When monoclinic CuHg2InTe4 (space group No. 8) is calculated with DFT (PBEsol) (remark: without LO-TO splitting), the highest-frequency Γ mode without LO–TO splitting is 170 1/cm.

We ran SevenNet-l3i5 (machine-learned potential) on MgCdPb2N4 (space group I-4) (remark: without LO-TO splitting) and found that its highest-frequency Γ mode without LO–TO splitting is 491 1/cm.

When monoclinic H4SnN2F2 (space group No. 12) is calculated with HSE06+D3(BJ) (remark: without LO-TO splitting), the highest-frequency Γ mode without LO–TO splitting is 3549 1/cm.

When 3R-molybdenum disulfide (-1.5% uniaxial deformation along [11-20]) is calculated with r²SCAN+D3(BJ) (remark: without LO-TO splitting), the highest-frequency Γ mode without LO–TO splitting is 474 1/cm. In experiments on unstrained MoS2 (P63/mmc), the highest zone-centre phonon is 470 cm⁻¹ (300 K, infrared reflectivity).

When cubic Fr2NaInF6 (space group No. 225) is calculated with LDA+SOC (remark: without LO-TO splitting), the highest-frequency Γ mode without LO–TO splitting is 476 1/cm.

When orthorhombic ordered Ge0.75Si0.25 (space group No. 51) is calculated with DFT (PBEsol) (remark: without LO-TO splitting), the highest-frequency Γ mode without LO–TO splitting is 394 1/cm.

When tetragonal YAg2Zn2 (space group No. 139) is calculated with SG4 (remark: without LO-TO splitting), the highest-frequency Γ mode without LO–TO splitting is 240 1/cm.

When Pt5SiAs (space group P4/mmm) is calculated with HSEsol (remark: without LO-TO splitting), the highest-frequency Γ mode without LO–TO splitting is 262 1/cm.

When tetragonal Au3Cu (space group No. 139) ((100) biaxial strain, ε = +2.4%) is calculated with PET-OMAD-S (machine-learned potential) (remark: without LO-TO splitting), the highest-frequency Γ mode without LO–TO splitting is 159 1/cm.

We ran HSE06 hybrid DFT on rhombohedral rubidium hexafluororuthenate(V) (RbRuF6) (space group No. 166) (remark: without LO-TO splitting) and found that its highest-frequency Γ mode without LO–TO splitting is 673 1/cm.

We ran vdW-DF2 on rhombohedral Sc2CF2 (space group No. 166) (remark: without LO-TO splitting) and found that its highest-frequency Γ mode without LO–TO splitting is 630 1/cm.

We ran DFT (PBEsol) on α-cristobalite SiO2 (space group P41212) (+3% uniaxial strain along [001]) (remark: without LO-TO splitting) and found that its highest-frequency Γ mode without LO–TO splitting is 1192 1/cm. When unstrained SiO2 (P41212) is measured, the highest zone-centre phonon is 1196 cm⁻¹ (powder, infrared spectroscopy).